Calculated properties

Task: estimate the PBEsol result for ordered K1.5Na0.5TeO3 (P-3).
Answer: volume 18.1 Å³/atom

Q: What does PBE give for AlB3P2Sb2 (Pm)?
A: The volume is 17.0 Å³/atom.

Q: What does PBE+D3 give for ordered In0.5Ga0.5P0.5Sb0.5 (R3m)?
A: The volume is 27.8 Å³/atom.

Q: What does CHGNet 0.3.0 (machine-learned potential) give for magnesium metasilicate (Pnma)?
A: The volume is 8.4 Å³/atom.
Measurements on MgSiO3 (Pnma) find a volume of 8.13 Å³/atom (diffraction).

Q: What does MACE-MPA-0+D3(BJ) (machine-learned potential) give for zinc(II) selenide?
A: The volume is 22.8 Å³/atom.
As measured, ZnSe (F-43m) has a volume of 22.76 Å³/atom (diffraction).

Q: What does PBE give for ZrGeSi (Fdd2)?
A: The volume is 17.5 Å³/atom.

Task: estimate the MACE-MPA-0 (machine-learned potential) result for β-germanium(IV) nitride.
Answer: volume 12.7 Å³/atom

Q: What does PBE give for Pt (Fm-3m)?
A: The volume is 15.6 Å³/atom.
When it is measured, the volume is 15.09 Å³/atom (diffraction).